{"compound": "distrontium stannate (Sr2SnO4)", "space_group": "P4_2/ncm", "system": "gallium substituting for tin (Ga_Sn), 1 in 4", "method": "BLYP", "net spin magnetisation per cell [μB]": 1, "largest local magnetic moment (spin contribution) [μB]": 0.206}
{"compound": "Sn3Ge2S2Se8", "space_group": "P-3m1", "method": "TASK", "electronic density of states near the Fermi level (within about 0.4 eV) [states/eV per atom]": 0.123}
{"compound": "Ga8AsSb7", "space_group": "Amm2", "system": "neutral arsenic on the antimony site (As_Sb) (site 3 of 4), 32-atom cell, from the pure elements", "method": "LDA", "remark": "doubtful: it includes the strain energy of another functional's geometry", "formation enthalpy [eV]": -0.09}
{"compound": "SnCu3", "space_group": "P6_3/mmc", "system": "iron substituting for tin (Fe_Sn), 1 in 6", "method": "r²SCAN+rVV10", "electronic density of states near the Fermi level (within about 0.4 eV) [states/eV per atom]": 0.309, "degree of spin polarisation around EF [%]": -14.18, "net spin magnetisation per cell [μB]": 3.239, "largest local magnetic moment (spin contribution) [μB]": 3.213}
{"compound": "Bi2AgPt", "space_group": "P-3m1", "method": "PET-OMAD-S (machine-learned potential)", "K0 [GPa]": 79}
{"compound": "CuAgCdMg", "space_group": "F222", "method": "HSE", "atomic volume [Å3/atom]": 17.4}
{"compound": "Sn3AlAuAg11", "space_group": "P4/mmm", "method": "r²SCAN", "unit-cell edge length a [Å]": 4.159, "unit-cell parameter c [Å]": 16.90}
{"compound": "GaAsS3Se", "space_group": "P1", "system": "neutral arsenic monovacancy (V_As), 36-atom cell", "method": "ωB97X", "calculated electronic gap between occupied and empty levels [eV]": 6.147, "net spin magnetisation per cell [μB]": 1, "largest local magnetic moment (spin contribution) [μB]": 0.363}
{"compound": "Al2GaLa2Ge(11-20)", "space_group": "P-6m2", "system": "8.6 Å film", "method": "GGA-PBEsol", "surface formation energy [J/m²]": 1.31}
{"compound": "HfNAt", "system": "phosphorus substituting for nitrogen (P_N) in a sheet, 1 in 8", "method": "r²SCAN+D3(BJ)", "energy of substitution [eV]": 3.33}
{"compound": "InCu4Mg", "space_group": "F-43m", "method": "r²SCAN", "electronic density of states near the Fermi level (within about 0.4 eV) [states/eV per atom]": 0.382}
{"compound": "BiAg2O3", "space_group": "Pnn2", "system": "phosphorus substituting for oxygen (P_O) (site 1 of 3), 1 in 12", "lab value": "undoped BiAg2O3 (orthorhombic Pnn2): band gap 1.25 eV (ceramic, spectroscopic ellipsometry)", "method": "HSE", "calculated largest spacing between adjacent energy levels near the Fermi level [eV]": 1.007, "calculated electronic gap between occupied and empty levels [eV]": 0.000}
{"compound": "Mg3Cd3SSe5", "space_group": "Cm", "method": "r²SCAN", "atomic volume [Å3/atom]": 26.9}
{"compound": "SrLa2P2N6", "space_group": "P-1", "system": "neutral P vacancy, 33-atom cell", "method": "vdW-DF-C09", "calculated electronic gap between occupied and empty levels [eV]": 0.569}
{"compound": "AlGa3Ni3Pd", "space_group": "R3", "system": "neutral palladium on the aluminum site (Pd_Al), 32-atom cell", "method": "r²SCAN", "electronic density of states near the Fermi level (within about 0.4 eV) [states/eV per atom]": 0.436}
{"compound": "Al6RhIr", "space_group": "C2/m", "method": "r²SCAN", "electronic density of states near the Fermi level (within about 0.4 eV) [states/eV per atom]": 0.190, "ΔE_mix vs. P63/mmc IrAl3 and P63/mmc RhAl3 [meV per atom]": 2.866}